Computed values

When SnS2 (P-3m1) is measured, the electron affinity is 4.16 eV (single crystal, 300 K, slight surface contamination, possible band bending, XPS and IPES). We ran r2SCAN+rVV10 on an isolated sheet of berndtite (SnS2) in P-3m1 (4 ML) and found that its E_vac − E_CBM is 5.19 eV.
We ran DFT (LDA) on RuIrSi4 in R-3m and found that its DOS within ~0.2 eV of E_F is 0.544 states/eV per atom.
We ran DFT (PBEsol) on the (110) surface of beta-LiPb in Pm-3m (thickness t = 9.9 Å) and found that its E_surf is 0.55 J m⁻².
When an In dopant on an Ag site in B11 ZrAg in P4/nmm (1 of 16 replaced) is calculated with PET-OMAD-S (machine-learned potential), the energy of substitution is 0.03 eV.
When a (001)-oriented film of CuAl4 (~12 Å thick ({311} of the parent cubic lattice)) is calculated with PBE+D3(BJ), the work function φ is 4.24 eV.
We ran DFT (r2SCAN) on As substituting for P in half-Heusler LiMgP in F-43m (1 in 16) and found that its energy of substitution is 0.04 eV.
When the (010) surface of SnSi2 in Imm2 (H-passivated thin film, t = 18.4 Å) is calculated with HSE06@PBE, the E_vac − E_CBM is 3.67 eV.
When Ga2AlPAs2 in P3m1 is calculated with BLYP, the computed largest gap near E_F is 1.088 eV and the computed HOMO-LUMO gap is 1.088 eV.
When the (110) surface of L21 ScAu2In (thickness t = 9.5 Å) is calculated with DFT (PBEsol), the DOS within ~0.2 eV of E_F is 0.575 states/eV per atom.
When NaCr2S4 in P2/m is calculated with DFT (PBE), the unit-cell parameter a is 5.891 angstrom, the cell length b is 3.464 angstrom, the lattice parameter c is 6.894 angstrom, the calculated density is 3.013 g/cm^3, the ⟨d_NN⟩ is 2.454 angstrom and the ∠(a, c) of the conventional cell is 90.48 degrees.
We ran PBE+D3(BJ) on a neutral Bi-on-Te antisite (site 3 of 6) in Bi5SbTe9 in Cm (30-atom cell) and found that its mean radial displacement of the defect's first coordination shell (positive outward) is -0.062 angstrom and its largest host-atom relaxation distance is 0.076 angstrom.
When the (010) surface of TaNbO5 in P21/m (thickness t = 9.6 Å) is calculated with DFT (PBE), the E_surf is 0.70 J m⁻².
We ran PBE+D3(BJ) on a neutral Ga-on-P antisite (site 4 of 5) in ordered Ga0.2Al0.8P in Cm (30-atom simulation cell) and found that its computed largest gap near E_F is 0.607 eV and its computed HOMO-LUMO gap is 0.000 eV.
When a neutral S-on-Se antisite in Hg3Zn2CdS3Se3 in P31m (36-atom cell, chemical potentials of the pure elements) is calculated with MACE-MPA-0+D3(BJ) (machine-learned potential), the energy of formation is -0.16 eV.
When the (110) surface of MnFeNi in Pmmm (thickness t = 6.0 Å) is calculated with DFT (PBEsol) (remark: doubtful), the E_surf is 2.55 J m⁻².
Measurements on Si2N2O (Cmc21) find a formation enthalpy of -888 kJ/mol, or -1.84 eV/atom (powder, 298.15 K, Knudsen-cell mass spectrometry). We ran DFT (PBEsol) on Si2N2O in Cmc21 and found that its enthalpy of formation is -1.77 eV atom⁻¹.